{"formula": "hexagonal Be10Zn3S13", "sg": "P63", "xc": "r2SCAN meta-GGA", "volume [Å³ per atom]": 15.6}
{"formula": "tetragonal Ta5C4N", "sg": "I4/m", "xc": "r2SCAN meta-GGA", "volume [Å³ per atom]": 11.0}
{"formula": "HfSi3S8", "sg": "P21", "xc": "r²SCAN+rVV10", "volume [Å³ per atom]": 23.2}
{"formula": "rhombohedral Dy7O9F3", "sg": "R3", "xc": "r2SCAN meta-GGA", "volume [Å³ per atom]": 14.1}
{"formula": "Rb2LuScO4", "sg": "C2/m", "xc": "r²SCAN+rVV10", "volume [Å³ per atom]": 15.3}
{"formula": "hexagonal Ca10O26P6", "sg": "P-6", "case": "no spin", "xc": "r2SCAN meta-GGA", "volume [Å³ per atom]": 12.7}
{"formula": "rhombohedral SmBN2", "sg": "R-3c", "xc": "r2SCAN meta-GGA", "volume [Å³ per atom]": 11.8}
{"formula": "Ba2Ga2O5", "sg": "Imma", "xc": "r2SCAN meta-GGA", "volume [Å³ per atom]": 14.4}
{"formula": "rhombohedral Ta2Ce2C3", "sg": "R-3m", "xc": "r2SCAN meta-GGA", "volume [Å³ per atom]": 15.4}
{"formula": "tetragonal TaSiAs", "sg": "P4/nmm", "xc": "r2SCAN meta-GGA", "volume [Å³ per atom]": 15.6, "observed": "volume 16.03 Å³/atom (diffraction)"}
{"formula": "tetragonal Al7Ga8Ag16LaSe32", "sg": "P-4", "xc": "HSEsol", "volume [Å³ per atom]": 24.5}
{"formula": "monoclinic LiRbSi10O21", "sg": "P2/c", "xc": "r²SCAN+rVV10", "volume [Å³ per atom]": 13.2}
{"formula": "orthorhombic CuAg31S16", "sg": "Amm2", "xc": "HSEsol", "volume [Å³ per atom]": 20.3}
{"formula": "tetragonal RuSn2Ba3O9", "sg": "P4/mmm", "xc": "r2SCAN meta-GGA", "volume [Å³ per atom]": 13.7}
{"formula": "hexagonal Mo2Zr3N6", "sg": "P-6m2", "xc": "r2SCAN meta-GGA", "volume [Å³ per atom]": 11.0}
{"formula": "NaTaN2", "sg": "I-42d", "xc": "r2SCAN meta-GGA", "volume [Å³ per atom]": 15.6}
{"formula": "B1 NbC", "xc": "r2SCAN meta-GGA", "volume [Å³ per atom]": 11.2, "observed": "volume 11.16 Å³/atom (diffraction)"}
{"formula": "monoclinic NbMg6Sb2N9", "sg": "C2/m", "xc": "r²SCAN+rVV10", "volume [Å³ per atom]": 10.6}
{"formula": "orthorhombic Pd3AgO6", "sg": "Cmmm", "xc": "r2SCAN meta-GGA", "volume [Å³ per atom]": 11.4}
{"formula": "Ba2BiInO6", "sg": "Fm-3m", "xc": "r2SCAN meta-GGA", "volume [Å³ per atom]": 15.2}
{"formula": "hexagonal Au5Rb", "sg": "P6/mmm", "xc": "r2SCAN meta-GGA", "volume [Å³ per atom]": 22.0, "observed": "volume 21.29 Å³/atom (diffraction)"}
{"formula": "Fe9Ga", "sg": "P4/m", "xc": "r2SCAN meta-GGA", "volume [Å³ per atom]": 11.9}
{"formula": "monoclinic HfGe2MoTe3O2F16", "sg": "C2", "xc": "r²SCAN+rVV10", "volume [Å³ per atom]": 15.3}
{"formula": "monoclinic WTaB2", "sg": "P21/m", "xc": "r2SCAN meta-GGA", "volume [Å³ per atom]": 10.8}
{"formula": "CsK7Si8", "sg": "Pa-3", "xc": "r2SCAN meta-GGA", "volume [Å³ per atom]": 34.4}
{"formula": "Na6Bi2O", "sg": "R-3", "xc": "r²SCAN+rVV10", "volume [Å³ per atom]": 24.2}
{"formula": "Sr3Fe2TiO8", "sg": "P4/mmm", "xc": "r²SCAN+U", "volume [Å³ per atom]": 12.7}
{"formula": "trigonal TiCu2SrS4", "sg": "P3121", "xc": "HSE06 hybrid DFT", "volume [Å³ per atom]": 21.4}
{"formula": "monoclinic OsRuTe4", "sg": "P2/m", "xc": "r²SCAN+rVV10", "volume [Å³ per atom]": 22.9}
{"formula": "monoclinic Sr2NaSi2PN6", "sg": "P21/c", "xc": "DFT (PBEsol)", "volume [Å³ per atom]": 13.2}
{"formula": "tetragonal Zn6Rh8Te", "sg": "P4/mmm", "xc": "r2SCAN meta-GGA", "volume [Å³ per atom]": 14.3}
{"formula": "triclinic Mn12Ge11O36C", "sg": "P1", "xc": "HSE06 hybrid DFT", "volume [Å³ per atom]": 12.0}